DFT results

According to DFT (r2SCAN), Ta2LiNaO6 (R3, #146) (remark: doubtful: it includes the strain energy of another functional's geometry) has a heat of formation of -2.93 eV/atom.
At the GW (G0W0@PBE) level, hexagonal cadmium(II) selenide shows a calculated minimum direct band gap of 1.149 eV. Experiment gives it a band gap of 1.74 eV (α, 298 K).
At the LAK level, NbY (Pm-3m, #221) shows a density of states N(E) averaged over approximately EF ± 0.2 eV of 2.199 states/eV per atom, an average electron speed at the Fermi level of 3.302 10⁵ m/s and a structural energy difference relative to the Cm form of 366.0 meV per atom.
At the DFT (PBEsol) level, rock-salt scandium(III) nitride (Fm-3m, #225) (shear strain of +3.38% between the [110] and [001] directions) shows an average nearest-neighbor distance of 2.236 Å, a minimum distance from Sc to its nearest neighbors of 2.236 Å and a distance from scandium to the furthest atom in its first coordination sphere of 2.237 Å.
At the PBE+U level, CoRb2P2O7 (Cc, #9) shows a volume of 18.5 Å3/atom.
At the r2SCAN+D3(BJ)-ATM level, LiCa3MgB3N6 (R-3m) (+1.2% biaxial strain in the (0001) plane) shows a calculated minimum direct band gap of 3.148 eV.
According to DFT (PBE), PbCdSe2 (P3m1) has a calculated energy gap of 0.86 eV.
According to EAM (force field), Al6TaTi (P4/mmm, #123) ((001)-plane biaxial strain: +1%) (remark: doubtful: it relaxed to a cell whose proportions differ from the given one's by over 8%) has a volume of 16.8 Å3/atom.
At the rev-vdW-DF2 level, AlBN2 (Amm2, #38) (at p = 3 GPa) shows a (V − V0)/V0 of -6.189 %.
At the r2SCAN+rVV10 level, Sn2NiCu (P-3m1, #164) shows a density of states N(E) averaged over approximately EF ± 0.2 eV of 0.382 states/eV per atom and an average electron speed at the Fermi level of 8.849 10⁵ m/s.
At the PBEsol+SOC level, hexagonal close-packed lanthanum metal (+1.6% (0001) biaxial strain, out-of-plane dimension fixed) shows a density of states N(E) averaged over approximately EF ± 0.2 eV of 2.051 states/eV per atom.
At the SevenNet-l3i5 (machine-learned potential) level, TiSiO4 (F-43m) shows a vL (polycrystal) of 8.629 km/s, a shear sound speed (polycrystalline) of 3.625 km/s and a θD from elastic constants of 442.5 K.
At the DFT (PBEsol) level, W2GaCuO8 (C2/c, #15) shows a calculated energy gap of 0.78 eV.
According to DFT (r2SCAN), monoclinic silver orthovanadate ((001)-plane biaxial strain: +1.5%) has a volume of 14.7 Å3/atom. Measurements on unstrained Ag3VO4 (C2/c) find a volume of 14.58 Å³/atom (100 K, diffraction).
At the Stillinger-Weber (force field) level, HgCd5S2Se4 (P3m1, #156) shows a lowest ω_opt(Γ) (< 0 if imaginary) of 32.60 cm⁻¹.
At the DFT (r2SCAN) level, GaInN2 (P3m1, #156) ((0001)-plane biaxial strain: -1.5%) shows a volume of 13.2 Å3/atom.
According to DFT (r2SCAN), Sn4Si4C5Ge3 (Pm, #6) ((100)-plane biaxial strain: -0.75%) has a lattice parameter a of 6.394 Å, a b lattice parameter of 3.506 Å, a c-axis lattice parameter of 12.00 Å, a crystal density of 5.342 g/cm³, an average nearest-neighbor distance of 2.072 Å and a minimum distance from Si to its nearest neighbors of 1.884 Å.
At the DFT (PBEsol) level, Si3C2 (Cm, #8) shows a density of states N(E) averaged over approximately EF ± 0.2 eV of 0.153 states/eV per atom.
At the DFT (PBE) level, HgBaTe2 (R-3m, #166) shows a lowest ω_opt(Γ) (< 0 if imaginary) of 25.04 cm⁻¹.
At the DFT (PBEsol) level, Sn2SO5 (C2/m, #12) (at the lattice parameters of Pb2SO5) shows a hole eff. mass (directional harmonic avg.) of 1.920 m0.
At the MACE-MPA-0 (machine-learned potential) level, AuSbSn2O6 (Pmm2) shows a heat of formation of -1.16 eV/atom.
At the DFT (r2SCAN) level, Bi4O4TeSe (Cmmm) shows a me* of 0.16 m0.
According to rSCAN, Ga6La (Pm-3m, #221) (remark: doubtful: the average over energy may be far from the value at the Fermi level itself, and can even change the other way) has a density of states N(E) averaged over approximately EF ± 0.2 eV of 1.524 states/eV per atom.
According to PET-OMat-S (machine-learned potential), Bi3Ni2 (P-3m1, #164) (remark: without LO-TO splitting) has a highest-frequency Γ mode without LO–TO splitting of 147 cm⁻¹.